PET-OMat-S (machine-learned potential) gives In3Nb4 (#139) a cell volume per atom of 20.2 Å3/atom. DFT (PBEsol) gives AlLiO6Pb2 (#162) a cell volume per atom of 11.4 Å3/atom. DFT (PBEsol) predicts that AlRhRuTi (#216) (+2.4% (110) biaxial strain) has a cell volume per atom of 14.1 Å3/atom. r2SCAN meta-GGA gives BaPtS3 (#194) a cell volume per atom of 23.8 Å3/atom. r2SCAN meta-GGA predicts that CrV10 (#12) has a cell volume per atom of 13.1 Å3/atom. SOGGA gives AlCsSe2 (#15) a cell volume per atom of 32.8 Å3/atom. TM gives C4HfTi3 (#65) a cell volume per atom of 10.7 Å3/atom. DFT-LDA gives η-AuSn4 (#68) a cell volume per atom of 24.6 Å3/atom. Experimentally, AuSn4 (Aea2) has a volume of 24.84 Å³/atom (diffraction). HISS gives Co4ZnGa3 (P4/mmm) a cell volume per atom of 11.2 Å3/atom. HSE06 hybrid DFT gives Cs2CeI6 (P-3m1) a cell volume per atom of 49.4 Å3/atom. HSE06+D3 gives Br2GaI (#12) a cell volume per atom of 31.6 Å3/atom. PET-MAD-S 1.6 (machine-learned potential) gives BiCa2Mg2P2SbSr2 (#8) a cell volume per atom of 28.9 Å3/atom. r2SCAN meta-GGA gives Cu8Pd (#139) (ε_[001] = -1.2%, uniaxial) a cell volume per atom of 11.9 Å3/atom. PET-OMAD-S+D3(BJ) (machine-learned potential) gives TeZn (#62) (remark: doubtful: it relaxed to a cell whose proportions differ from the given one's by over 8%) a cell volume per atom of 26.0 Å3/atom. Measurements on TeZn (F-43m) find a volume of 28.22 Å³/atom (diffraction). HSE06 hybrid DFT predicts that AuBr6Ta (#148) (at p = 8 GPa) has a cell volume per atom of 24.1 Å3/atom. WC predicts that Ca2SiO4 (I4/mmm) (at 16 GPa) has a cell volume per atom of 9.8 Å3/atom. As measured, Ca2SiO4 (P21/c) at ambient pressure has a volume of 12.24 Å³/atom (diffraction). HSE06 hybrid DFT predicts that B4Nb3 (#71) (+1% (100) biaxial strain) has a cell volume per atom of 10.5 Å3/atom. In the lab, unstrained B4Nb3 (Immm) shows a volume of 10.97 Å³/atom (diffraction). DFT (PBEsol) gives MgO16P4Si2Zn (#12) a cell volume per atom of 10.2 Å3/atom. CHGNet 0.3.0 (machine-learned potential) gives alpha-BaCu2Se2 (+3% (001) biaxial strain) a cell volume per atom of 22.7 Å3/atom. As measured, unstrained BaCu2Se2 (Pnma) has a volume of 21.75 Å³/atom (diffraction). r2SCAN meta-GGA predicts that CoYZn4 (#216) has a cell volume per atom of 15.2 Å3/atom. DFT (PBEsol) gives CoInRe (#107) a cell volume per atom of 14.7 Å3/atom. DFT-LDA gives FeIn4 (#229) a cell volume per atom of 21.3 Å3/atom. DFT (PBEsol) predicts that As2La2SSc4 (#8) (-1.6% (001) biaxial strain) has a cell volume per atom of 22.6 Å3/atom. OFR2 predicts that Al2BIn3P6 (#156) (at p = 3 GPa) has a cell volume per atom of 20.7 Å3/atom.